Relaxed structures from a DFT study of interstitial Ni in GeSi (F-43m)

They can include metastable forms and reference structures, such as a clean host or a free molecule. Learned potentials proposed many of the starting structures, and made any amorphous part.

A periodic cell (Ge27NiSi27, charge +2), relaxed in DD-RSH-CAM with forces of up to 0.10 eV/Å left:
55
Lattice="-8.3202 0 8.3202 0 8.3202 8.3202 -8.3202 8.3202 0" pbc="T T T"
Ge -2.769 2.771 0.041
Ge -5.546 5.545 0.047
Ge -8.314 8.33 0.03
Ge -5.539 2.773 2.806
Ge -0.026 2.764 2.79
Ge -8.297 5.545 2.8
Ge -2.776 5.544 2.805
Ge -11.089 8.335 2.795
Ge -5.551 8.307 2.792
Si -4.161 4.161 4.184
Si -6.927 6.923 4.191
Si -9.721 9.708 4.188
Ge -8.338 8.308 5.547
Ge -8.303 2.771 5.577
Ge -11.093 5.542 5.572
Ge -5.54 5.545 5.569
Ge -13.869 8.336 5.575
Ge -11.097 11.103 5.567
Ge -5.574 11.126 5.668
Si -4.171 6.941 6.945
Si -12.476 9.708 6.944
Si -6.929 4.162 6.952
Si -9.71 6.927 6.955
Si -6.958 9.641 6.965
Si -9.705 12.463 6.958
Ge -8.334 5.53 8.331
Ge -2.748 5.614 8.339
Ge -11.118 8.307 8.327
Ge -13.873 11.084 8.32
Ge -8.316 11.103 8.348
Ge -5.533 8.317 8.358
Si -9.714 4.162 9.734
Si -12.474 6.921 9.737
Si -6.958 6.917 9.704
Si -9.698 9.641 9.704
Si -15.245 9.71 9.74
Si -4.163 9.708 9.739
Si -12.451 12.447 9.674
Si -6.925 12.467 9.741
Si -9.684 15.262 9.76
Ge -5.538 5.637 11.127
Ge -8.307 8.318 11.132
Ge -10.997 11.122 11.095
Ni -13.257 11.706 11.726
Si -9.72 6.941 12.493
Si -12.488 9.669 12.494
Si -6.926 9.709 12.502
Si -15.311 12.449 12.529
Si -9.67 12.494 12.527
Si -12.459 15.274 12.527
Ge -8.326 5.616 13.917
Ge -11.078 8.35 13.909
Si -9.693 9.722 15.293
Si -12.46 12.494 15.314
Si -15.225 15.263 15.301

A periodic cell (Ge27NiSi27, charge +1, net moment 1 μB), relaxed in DD-RSH-CAM with forces of up to 0.14 eV/Å left:
55
Lattice="-8.3202 0 8.3202 0 8.3202 8.3202 -8.3202 8.3202 0" pbc="T T T"
Ge -2.771 2.766 0.039
Ge -5.546 5.542 0.041
Ge -8.293 8.345 0.053
Ge -5.543 2.768 2.801
Ge -8.305 5.541 2.799
Ge -2.775 5.545 2.804
Ge -11.092 8.321 2.802
Ge -5.542 8.299 2.801
Ge -8.343 11.091 2.803
Si -4.158 4.165 4.186
Si -6.93 6.934 4.188
Si -9.716 9.712 4.19
Ge -8.305 2.767 5.575
Ge -5.54 5.545 5.569
Ge -0.021 5.612 5.625
Ge -13.863 8.324 5.575
Ge -8.342 8.295 5.557
Ge -2.728 8.314 5.618
Ge -11.089 11.1 5.574
Ge -5.581 11.082 5.676
Si -9.727 6.913 6.936
Si -12.473 9.714 6.949
Si -6.927 4.17 6.951
Si -4.167 6.947 6.954
Si -6.97 9.659 6.973
Si -9.702 12.489 6.964
Ge -8.34 5.527 8.324
Ge -2.725 5.609 8.326
Ge -11.107 8.293 8.32
Ge -13.859 11.092 8.323
Ge -8.318 11.086 8.344
Ge -5.541 8.314 8.354
Si -12.419 12.501 9.636
Si -9.714 4.17 9.735
Si -12.476 6.933 9.734
Si -6.971 6.938 9.691
Si -9.687 9.655 9.688
Si -4.16 9.709 9.738
Si -6.931 12.475 9.734
Si -15.227 9.739 9.757
Si -9.676 15.283 9.753
Ge -5.564 5.62 11.104
Ge -8.309 8.312 11.123
Ge -10.98 11.075 11.079
Ni -13.291 11.674 11.69
Si -9.712 6.947 12.498
Si -12.451 9.647 12.53
Si -6.927 9.709 12.505
Si -9.678 12.487 12.513
Si -12.473 15.273 12.516
Si -15.358 12.505 12.566
Ge -11.112 13.837 13.874
Si -9.681 9.728 15.305
Si -12.474 12.489 15.308
Si -15.232 15.285 15.31

A periodic cell (Ge27NiSi27), relaxed in DD-RSH-CAM:
55
Lattice="-8.3202 0 8.3202 0 8.3202 8.3202 -8.3202 8.3202 0" pbc="T T T"
Ge -5.533 5.535 0.015
Ge -5.538 2.766 2.774
Ge -8.312 5.54 2.778
Ge -2.769 5.533 2.775
Ge -5.542 8.31 2.777
Ge -8.323 11.066 2.759
Si -4.16 4.162 4.163
Si -6.93 6.936 4.165
Si -9.708 9.698 4.16
Ge -8.31 2.763 5.549
Ge -0.011 5.533 5.535
Ge -13.859 8.319 5.541
Ge -2.776 8.31 5.547
Ge -11.09 11.087 5.541
Ge -11.024 5.545 5.563
Ge -5.547 5.541 5.55
Ge -8.318 8.318 5.553
Ge -5.551 11.034 5.559
Si -6.933 4.163 6.937
Si -4.163 6.935 6.936
Si -12.48 9.713 6.925
Si -9.714 12.487 6.928
Si -9.707 6.964 6.961
Si -6.958 9.72 6.959
Ge -8.32 5.547 8.322
Ge -11.109 8.332 8.336
Ge -5.551 8.32 8.319
Ge -13.866 11.081 8.313
Ge -8.334 11.113 8.337
Ge -2.755 11.066 8.325
Ge -11.097 13.857 8.317
Si -9.701 4.158 9.704
Si -12.476 6.932 9.717
Si -6.956 6.962 9.707
Si -15.245 9.697 9.701
Si -9.716 9.723 9.72
Si -4.156 9.698 9.711
Si -12.484 12.475 9.691
Si -6.925 12.486 9.717
Si -9.689 15.239 9.691
Ge -5.561 5.544 11.03
Ge -8.332 8.329 11.109
Ge -11.105 11.103 11.106
Ge -11.073 16.619 11.076
Si -9.713 6.934 12.482
Si -12.479 9.698 12.482
Si -6.925 9.712 12.483
Si -15.283 12.47 12.461
Si -9.687 12.475 12.482
Si -12.469 15.276 12.469
Ni -13.338 13.325 13.35
Si -9.695 9.695 15.248
Si -15.237 15.231 15.238
Si -12.457 12.474 15.287
Ge -16.62 16.621 16.627

A periodic cell (Ge27NiSi27, charge -1, net moment 1 μB), relaxed in DD-RSH-CAM with forces of up to 0.12 eV/Å left:
55
Lattice="-8.3202 0 8.3202 0 8.3202 8.3202 -8.3202 8.3202 0" pbc="T T T"
Ge -5.541 5.52 0.023
Ge -2.767 5.537 2.772
Ge -5.542 8.311 2.778
Ge -8.311 11.074 2.763
Si -4.159 4.159 4.161
Si -6.934 6.938 4.166
Si -9.702 9.707 4.154
Ge -5.546 5.537 5.549
Ge -2.772 8.311 5.547
Ge -11.09 11.078 5.542
Ge -8.337 13.842 5.545
Ge -11.035 5.539 5.554
Ge -8.319 8.321 5.553
Ge -5.547 11.034 5.553
Si -6.936 4.163 6.937
Si -4.164 6.939 6.937
Si -9.708 6.957 6.946
Si -12.49 9.709 6.925
Si -9.721 12.487 6.934
Si -6.948 9.721 6.951
Ge -8.324 5.55 8.325
Ge -11.106 8.323 8.329
Ge -5.55 8.321 8.322
Ge -13.865 11.08 8.319
Ge -8.332 11.104 8.334
Ge -2.759 11.074 8.315
Ge -11.095 13.858 8.321
Ge -8.3 16.603 8.304
Si -9.7 4.159 9.704
Si -12.486 6.934 9.714
Si -6.945 6.958 9.709
Si -15.248 9.695 9.697
Si -9.714 9.723 9.717
Si -4.152 9.706 9.705
Si -12.481 12.484 9.694
Si -6.93 12.486 9.724
Si -9.69 15.252 9.695
Ge -5.552 5.54 11.038
Ge -8.327 8.323 11.108
Ge -11.102 11.098 11.105
Ge -5.539 11.076 11.094
Ge -8.318 13.856 11.099
Ge -11.068 16.625 11.071
Si -9.709 6.936 12.489
Si -12.482 9.701 12.487
Si -6.923 9.709 12.491
Si -15.275 12.482 12.477
Si -9.691 12.483 12.483
Si -12.465 15.284 12.464
Ni -13.36 13.37 13.367
Ge -8.316 11.079 13.867
Ge -13.852 16.621 13.853
Si -15.221 15.22 15.226
Si -9.692 9.696 15.252
Si -12.474 12.48 15.281

A periodic cell (Ge27NiSi27, charge -1, net moment 1 μB), relaxed in DD-RSH-CAM with forces of up to 0.15 eV/Å left:
55
Lattice="-8.3202 0 8.3202 0 8.3202 8.3202 -8.3202 8.3202 0" pbc="T T T"
Ge -2.723 2.717 0.017
Ge -5.537 5.504 0.032
Ge -0.012 2.717 2.728
Ge -11.033 8.322 2.718
Ge -2.769 5.542 2.774
Ge -5.541 8.312 2.778
Si -4.16 4.159 4.162
Si -6.932 6.938 4.166
Si -9.701 9.708 4.162
Ge -8.317 8.317 5.549
Ge -2.771 8.311 5.546
Ge -11.088 11.08 5.543
Ge -8.344 13.827 5.54
Ge -5.547 5.533 5.551
Ge -11.006 5.562 5.572
Ge -5.565 10.992 5.569
Si -6.935 4.155 6.937
Si -4.163 6.937 6.937
Si -12.489 9.715 6.925
Si -9.721 12.487 6.938
Si -9.691 6.978 6.969
Si -6.966 9.709 6.97
Ge -8.321 5.541 8.323
Ge -11.109 8.334 8.339
Ge -5.545 8.316 8.321
Ge -13.864 11.077 8.322
Ge -8.345 11.099 8.347
Ge -11.09 13.857 8.32
Ge -8.285 16.577 8.29
Si -9.701 4.171 9.706
Si -12.488 6.939 9.714
Si -6.969 6.981 9.693
Si -15.242 9.676 9.679
Si -9.729 9.742 9.73
Si -4.161 9.708 9.707
Si -12.485 12.5 9.69
Si -6.937 12.486 9.726
Si -9.674 15.257 9.679
Ge -5.575 5.564 11.01
Ge -8.338 8.336 11.112
Ge -11.115 11.119 11.118
Ge -5.54 11.078 11.092
Ge -8.317 13.857 11.096
Si -15.322 12.45 12.449
Si -12.448 15.341 12.445
Si -9.708 6.941 12.491
Si -12.488 9.705 12.493
Si -6.924 9.715 12.489
Si -9.686 12.5 12.485
Ni -13.384 13.393 13.39
Ge -13.848 16.631 13.847
Ge -8.32 11.076 13.865
Si -9.673 9.677 15.245
Si -15.201 15.202 15.207
Si -12.446 12.445 15.33

A periodic cell (Ge27NiSi27, charge +4), relaxed in DD-RSH-CAM with forces of up to 0.15 eV/Å left:
55
Lattice="-8.3202 0 8.3202 0 8.3202 8.3202 -8.3202 8.3202 0" pbc="T T T"
Ge -5.622 8.325 2.724
Ge -2.773 0.031 2.757
Ge -5.544 2.801 2.76
Ge -0.033 2.784 2.758
Si -4.168 4.155 4.151
Si -6.946 6.923 4.17
Si -9.719 9.706 4.151
Ge -5.556 0.038 5.535
Ge -2.784 2.797 5.534
Ge -5.547 5.561 5.531
Ge -11.089 5.69 5.539
Ge -8.342 8.333 5.527
Ge -5.704 11.087 5.531
Ge -8.298 2.779 5.558
Ge -2.76 8.307 5.551
Si -6.934 4.17 6.924
Si -4.172 6.921 6.917
Si -12.486 9.716 6.911
Si -9.715 12.475 6.908
Si -9.677 6.954 7.003
Si -6.958 9.662 6.988
Ge -11.074 2.774 8.339
Ge -5.568 2.784 8.295
Ge -8.306 5.547 8.335
Ge -2.78 5.564 8.295
Ge -5.524 8.318 8.329
Ge -11.125 8.358 8.316
Ge -8.339 11.127 8.314
Si -12.521 12.507 9.648
Si -9.721 4.167 9.713
Si -12.48 6.94 9.701
Si -6.937 6.933 9.71
Si -15.285 9.723 9.672
Si -9.677 9.674 9.692
Si -4.173 9.704 9.709
Si -6.942 12.469 9.699
Si -9.733 15.265 9.674
Ge -11.111 11.119 10.974
Ge -8.322 13.921 11.039
Ge -11.111 5.569 11.084
Ge -5.551 5.563 11.09
Ge -8.311 8.331 11.104
Si -15.305 12.501 12.431
Si -12.509 15.295 12.44
Si -9.717 6.924 12.458
Si -12.505 9.62 12.485
Si -6.934 9.716 12.465
Si -9.643 12.491 12.487
Ni -11.812 11.787 13.199
Ge -8.346 5.572 13.859
Si -9.719 9.707 15.237
Si -15.273 15.27 15.209
Si -12.488 12.481 15.346
Ge -8.337 8.336 16.62
Ge -13.921 13.921 16.63

A periodic cell (Ge27NiSi27, charge +4, net moment 2 μB), relaxed in DD-RSH-CAM:
55
Lattice="-8.3202 0 8.3202 0 8.3202 8.3202 -8.3202 8.3202 0" pbc="T T T"
Ge -2.776 2.79 0.021
Ge -5.628 5.634 0.005
Ge -8.308 5.635 2.681
Ge -5.64 8.306 2.674
Ge -2.777 0.033 2.763
Ge -5.554 2.806 2.768
Ge -0.031 2.781 2.76
Ge -2.794 5.564 2.77
Si -4.17 4.161 4.152
Si -6.948 6.931 4.162
Si -9.724 9.709 4.158
Ge -5.556 0.034 5.542
Ge -8.303 2.797 5.544
Ge -2.787 2.794 5.533
Ge -5.554 5.566 5.528
Ge -0.03 5.563 5.542
Ge -8.334 8.344 5.529
Ge -2.791 8.319 5.535
Ge -11.034 5.71 5.577
Ge -5.711 11.054 5.565
Si -6.931 4.175 6.922
Si -4.182 6.924 6.92
Si -12.486 9.713 6.917
Si -9.725 12.469 6.918
Si -9.636 6.97 7.017
Si -6.973 9.635 7.009
Ge -5.563 2.785 8.29
Ge -2.78 5.566 8.289
Ge -11.123 8.351 8.316
Ge -8.337 11.124 8.313
Ge -8.292 5.543 8.354
Ge -5.529 8.308 8.351
Si -9.718 4.171 9.712
Si -12.478 6.925 9.692
Si -6.914 6.91 9.734
Si -9.646 9.64 9.68
Si -15.304 9.731 9.656
Si -4.177 9.713 9.713
Si -12.507 12.491 9.658
Si -6.94 12.47 9.693
Si -9.748 15.284 9.659
Ge -11.071 11.081 10.943
Ge -8.298 8.312 11.118
Ge -13.848 13.857 11.117
Si -12.557 9.584 12.427
Si -9.595 12.536 12.437
Si -9.723 6.923 12.463
Si -6.928 9.716 12.464
Si -15.303 12.485 12.456
Si -12.491 15.28 12.468
Ni -11.78 11.77 13.201
Si -9.746 9.734 15.211
Si -15.298 15.283 15.211
Si -12.527 12.518 15.364
Ge -8.362 8.362 16.598

A periodic cell (Ge27NiSi27, charge -2), relaxed in DD-RSH-CAM with forces of up to 0.24 eV/Å left:
55
Lattice="-8.3202 0 8.3202 0 8.3202 8.3202 -8.3202 8.3202 0" pbc="T T T"
Ge -2.767 5.532 2.773
Ge -5.543 8.3 2.773
Si -4.162 4.154 4.162
Si -6.932 6.936 4.165
Si -9.696 9.717 4.152
Ge -11.049 5.542 5.544
Ge -5.546 5.527 5.549
Ge -2.766 8.3 5.545
Ge -5.543 11.037 5.55
Ge -11.086 11.071 5.544
Ge -8.337 13.825 5.544
Ge -8.319 8.315 5.551
Si -6.933 4.159 6.935
Si -4.163 6.936 6.936
Si -9.711 6.959 6.94
Si -12.492 9.708 6.924
Si -6.94 9.721 6.945
Si -9.723 12.488 6.939
Ge -8.32 5.552 8.323
Ge -11.103 8.321 8.33
Ge -5.548 8.313 8.323
Ge -13.867 11.073 8.323
Ge -8.333 11.094 8.336
Ge -5.54 13.824 8.345
Ge -11.093 13.855 8.328
Ge -8.298 16.59 8.302
Si -9.697 4.169 9.701
Si -12.486 6.931 9.71
Si -6.937 6.959 9.713
Si -15.246 9.691 9.692
Si -9.72 9.731 9.723
Si -4.152 9.716 9.699
Si -12.485 12.488 9.7
Si -6.936 12.487 9.725
Si -9.691 15.264 9.694
Ge -5.545 5.543 11.055
Ge -8.327 8.321 11.107
Ge -16.626 11.071 11.072
Ge -11.106 11.097 11.11
Ge -5.542 11.069 11.09
Ge -8.325 13.855 11.098
Ge -11.056 16.635 11.059
Si -9.704 6.933 12.488
Si -12.484 9.696 12.488
Si -6.921 9.709 12.492
Si -15.264 12.477 12.479
Si -9.696 12.488 12.485
Si -12.456 15.307 12.455
Ni -13.425 13.48 13.43
Ge -8.319 11.073 13.868
Ge -13.855 16.61 13.855
Si -9.688 9.692 15.249
Si -15.21 15.207 15.216
Si -12.475 12.476 15.27
Ge -11.068 11.071 16.63

A periodic cell (Ge27NiSi27, charge +3, net moment 1 μB), relaxed in DD-RSH-CAM:
55
Lattice="-8.3202 0 8.3202 0 8.3202 8.3202 -8.3202 8.3202 0" pbc="T T T"
Ge -2.79 2.798 0.014
Ge -8.314 5.64 2.707
Ge -2.78 0.027 2.762
Ge -5.554 2.803 2.769
Ge -0.027 2.784 2.76
Si -4.169 4.166 4.154
Si -6.941 6.936 4.16
Si -9.724 9.711 4.154
Ge -5.562 0.027 5.543
Ge -8.31 2.799 5.532
Ge -2.789 2.787 5.534
Ge -5.554 5.563 5.532
Ge -0.032 5.563 5.54
Ge -8.335 8.338 5.527
Ge -11.058 5.681 5.58
Ge -5.678 11.084 5.589
Si -6.935 4.17 6.922
Si -4.179 6.931 6.92
Si -12.489 9.711 6.918
Si -9.724 12.472 6.918
Si -9.655 6.952 6.99
Si -6.965 9.632 6.985
Ge -5.562 2.784 8.295
Ge -8.297 5.543 8.346
Ge -13.933 5.637 8.327
Ge -2.783 5.563 8.29
Ge -11.116 8.339 8.307
Ge -5.532 8.309 8.348
Ge -8.333 11.118 8.31
Si -9.721 4.17 9.709
Si -12.482 6.935 9.701
Si -6.912 6.906 9.732
Si -9.66 9.633 9.679
Si -15.297 9.727 9.665
Si -4.176 9.716 9.713
Si -12.494 12.483 9.664
Si -6.944 12.474 9.698
Si -9.743 15.282 9.661
Ge -13.934 8.326 11.026
Ge -11.051 11.089 10.964
Ge -11.11 5.563 11.09
Ge -8.295 8.31 11.11
Ge -13.847 13.85 11.116
Si -12.539 9.626 12.428
Si -9.628 12.509 12.418
Si -9.722 6.932 12.464
Si -6.93 9.716 12.467
Si -15.298 12.482 12.469
Si -12.491 15.275 12.473
Ni -11.771 11.77 13.191
Ge -11.116 8.33 13.847
Si -9.751 9.744 15.212
Si -15.301 15.281 15.221
Si -12.546 12.504 15.334
Ge -8.365 8.369 16.597

A periodic cell (Ge27NiSi27, charge +2, net moment 2 μB), relaxed in DD-RSH-CAM:
55
Lattice="-8.3202 0 8.3202 0 8.3202 8.3202 -8.3202 8.3202 0" pbc="T T T"
Ge -2.768 2.768 0.042
Ge -5.546 5.545 0.046
Ge -5.541 2.772 2.803
Ge -0.019 2.785 2.804
Ge -8.299 5.545 2.799
Ge -2.775 5.548 2.804
Ge -11.089 8.33 2.796
Ge -5.532 8.313 2.813
Si -4.16 4.162 4.184
Si -6.928 6.928 4.191
Si -9.718 9.712 4.188
Ge -8.352 8.296 5.549
Ge -8.303 2.769 5.576
Ge -5.54 5.548 5.569
Ge -13.868 8.331 5.575
Ge -2.707 8.295 5.639
Ge -11.095 11.106 5.569
Ge -8.334 13.936 5.632
Ge -5.581 11.068 5.681
Si -6.931 4.168 6.949
Si -9.74 6.904 6.924
Si -12.475 9.712 6.946
Si -4.168 6.929 6.962
Si -6.987 9.643 6.97
Si -9.704 12.47 6.961
Ge -5.54 2.785 8.323
Ge -8.352 5.532 8.312
Ge -11.116 8.296 8.312
Ge -5.538 8.328 8.346
Ge -8.317 11.098 8.347
Ge -11.035 13.935 8.333
Ge -16.607 8.35 8.379
Si -12.432 12.512 9.648
Si -9.714 4.168 9.733
Si -12.473 6.928 9.736
Si -6.997 6.957 9.666
Si -9.693 9.642 9.677
Si -4.161 9.706 9.738
Si -6.927 12.467 9.738
Si -15.222 9.735 9.761
Si -9.67 15.277 9.758
Ge -5.596 5.662 11.072
Ge -8.319 8.327 11.126
Ge -10.984 11.064 11.084
Ni -13.267 11.69 11.72
Si -9.703 6.93 12.497
Si -6.927 9.707 12.503
Si -9.676 12.478 12.509
Si -12.482 15.268 12.502
Si -12.42 9.616 12.562
Si -15.338 12.517 12.552
Ge -11.123 13.836 13.862
Si -9.672 9.723 15.312
Si -12.475 12.478 15.309
Si -15.226 15.278 15.315
